First-principles data

DFT-PBEsol predicts that spinel Co3Se4 (space group Fd-3m) has a near-Fermi-level density of states (DOS, window half-width ≈ 0.4 eV) of 0.677 states/eV per atom, a modulus of rigidity (Hill average) of 40.86 GPa, a Hill Young's modulus EH of 110.9 GPa, a second-order elastic constant C11 of 180.8 GPa, a second-order elastic constant C12 of 103.1 GPa and a second-order elastic constant C44 of 42.24 GPa. DFT-PBEsol gives TaAu2Pd (space group Pmmn) (on the lattice of TaPt2Pd) a near-Fermi-level density of states (DOS, window half-width ≈ 0.2 eV) of 0.567 states/eV per atom. optB88-vdW gives C4Cl6Ge2O4Ru (space group P21/c) (at 3 GPa) (remark: doubtful) a reciprocal of the direction-averaged inverse hole effective mass of 3.657 m₀. DFT-r2SCAN gives Fe2Co7Pd3 (space group Cm) (remark: doubtful: it relaxed to a cell whose proportions differ from the given one's by over 8%) a theoretical electronic band gap of 0.00 eV. TPSS predicts that MnFePtNi (space group Pmmm) (at 3 gigapascals) has a net spin moment of 0.00 Bohr magnetons per atom. HSEsol predicts that LiNbIrAl (space group P-42m) (+1.6% biaxial strain in the (100) plane) has a theoretical electronic band gap of 0.00 eV. DFT-r2SCAN gives VPbO2 (space group R-3m) a crystal density of 8.296 g/cm^3, an average nearest-neighbor distance ⟨dNN⟩ of 2.155 Å, a cell parameter a of 3.117 Å, a c-axis length of 20.71 Å and a mean distance d_avg of the 2 nearest atoms from the Pb site of 2.468 Å. PET-OMAD-S (machine-learned potential) predicts that Sc2PdSi2 (space group C2/m) (-1.2% uniaxial strain along [001]) has a strain energy Es of 1.022 meV per atom and a uniaxial tensile stress (negative in compression) of -1.656 GPa. DFT-PBEsol gives Mg4ZnSeTe4 (space group I-4m2) (remark: doubtful) a c-axis length of 31.37 Å. MACE-MPA-0 (machine-learned potential) gives Ca2IrZnO6 (space group R3) a volume per atom of 12.3 Å^3/atom. PBEsol+DMFT predicts that Sc3Pd2Hg (space group P4/mmm) (lattice parameters set to Sc3Cu2Hg values) has a maximum long-time d-shell magnetic moment in the paramagnetic phase of 0.022 Bohr magnetons, a maximum instantaneous local moment of a d shell of 0.751 Bohr magnetons and a quasiparticle mass enhancement of 1.005. r²SCAN+rVV10 gives SnS2 (space group R-3m) a second-order elastic constant C33 of 28.70 GPa, a second-order elastic constant C44 of 9.42 GPa and a νH of 0.237. rev-vdW-DF2 predicts that CTe2 (space group P6_3/mmc) has a near-Fermi-level density of states (DOS, window half-width ≈ 0.2 eV) of 0.528 states/eV per atom. B1WC predicts that ordered GeSe0.25Te0.75 (space group Cm) ([010]–[001] shear strain: +1.8%) has a theoretical minimum direct band gap of 0.884 eV. DFT-r2SCAN gives Pt5Ag (space group P4/mmm) a near-Fermi-level density of states (DOS, window half-width ≈ 0.2 eV) of 1.335 states/eV per atom. DFT-HSE06 predicts that A15 V3Sn has a volume per atom of 14.8 Å^3/atom. Experiment gives it a volume of 15.35 Å³/atom (diffraction).